GLLB-SC gives Al2 Ga3 In1 N6 [#8] a calculated width of the largest electronic gap close to E_F of 2.851 eV and a calculated HOMO-LUMO gap of 2.851 eV. In experiments on NaNO2 (Imm2), the optical gap is 3.22 eV (77 K, optical absorption onset). DFT (LDA) predicts that NaNO2 [Imm2] has a calculated width of the largest electronic gap close to E_F of 2.321 eV and a calculated HOMO-LUMO gap of 2.321 eV. DFT-PBE gives Si substituting for Ge (site 1 of 2) in YGe2NbO8 [I-4] (1 in 4) a calculated width of the largest electronic gap close to E_F of 2.688 eV and a calculated HOMO-LUMO gap of 2.688 eV. r2SCAN+D3(BJ) predicts that a zirconium-for-tin substitution (Zr(Sn)) in S6 Sn2 Ti1 [#164] (1-in-8 replacement) has a calculated width of the largest electronic gap close to E_F of 0.710 eV and a calculated HOMO-LUMO gap of 0.710 eV. In the lab, BaTiO3 (tetragonal, P4mm) shows a band gap of 3.3 eV. DFT-PBEsol gives rhombohedral barium metatitanate a calculated width of the largest electronic gap close to E_F of 2.325 eV and a calculated HOMO-LUMO gap of 2.325 eV. As measured, undoped ZnS (4H, P63mc) has a band gap of 3.85 eV. GLLB-SC predicts that a cadmium-for-zinc substitution (Cd(Zn)) (site 1 of 2) in 4H-zinc monosulfide [#186] (1-in-16 replacement) has a calculated width of the largest electronic gap close to E_F of 3.623 eV and a calculated HOMO-LUMO gap of 3.623 eV. DFT (LDA) predicts that a neutral gallium vacancy (V(Ga)) (site 3 of 4) in Al3 As7 Ga4 [#160] (56-atom host supercell) has a calculated width of the largest electronic gap close to E_F of 0.297 eV and a calculated HOMO-LUMO gap of 0.000 eV. DFT (LDA) gives a neutral S vacancy in In4Se3S [P3m1] (32-atom cell) (remark: doubtful) a calculated width of the largest electronic gap close to E_F of 0.371 eV. DFT-r2SCAN predicts that Ge4 S1 Te3 [#8] has a calculated width of the largest electronic gap close to E_F of 0.325 eV and a calculated HOMO-LUMO gap of 0.325 eV. As measured, InP (F-43m) has a band gap of 1.34 eV (zinc blende, 300 K). DFT-HSE06 predicts that cubic indium monophosphide [#216] has a calculated width of the largest electronic gap close to E_F of 1.360 eV and a calculated HOMO-LUMO gap of 1.360 eV. As measured, undoped GaS (beta polytype, hexagonal, P63/mmc) has a band gap of 2.59 eV (77 K). PBE+D3(BJ) gives a chlorine-for-sulfur substitution (Cl(S)) in β-gallium monosulfide [#194] (1-in-16 replacement) a calculated width of the largest electronic gap close to E_F of 0.887 eV and a calculated HOMO-LUMO gap of 0.000 eV. DFT-HSE06 predicts that a neutral lithium interstitial (Li(i)) in Hf1 O8 Zr3 [#38] (24-atom host supercell) has a calculated width of the largest electronic gap close to E_F of 4.647 eV, a calculated HOMO-LUMO gap of 0.482 eV, a total spin magnetic moment of the cell of 0.988 μ_B and a maximum site-projected spin moment of 0.136 μ_B. In experiments on CoCr2O4 (Fd-3m), the band gap is 2.5 eV (single crystal, 10 K, optical conductivity onset from reflectivity). DFT-HSE06 predicts that spinel cobalt(II) chromite has a calculated width of the largest electronic gap close to E_F of 4.090 eV, a calculated HOMO-LUMO gap of 4.090 eV and a maximum site-projected spin moment of 2.946 μ_B. HSE06@PBE predicts that SnGeO2 [P4/nmm] has a calculated width of the largest electronic gap close to E_F of 1.752 eV and a calculated HOMO-LUMO gap of 1.752 eV. mBJ predicts that a hafnium-for-scandium substitution (Hf(Sc)) in In1 N3 Sc1 Y1 [#156] (1-in-4 replacement) has a calculated width of the largest electronic gap close to E_F of 1.868 eV and a calculated HOMO-LUMO gap of 0.000 eV. DFT-PBE predicts that a nitrogen-for-oxygen substitution (N(O)) (site 1 of 3) in Ge1 O6 Si2 [#5] (dopant: N, 4.17%) has a calculated width of the largest electronic gap close to E_F of 2.844 eV and a calculated HOMO-LUMO gap of 1.060 eV.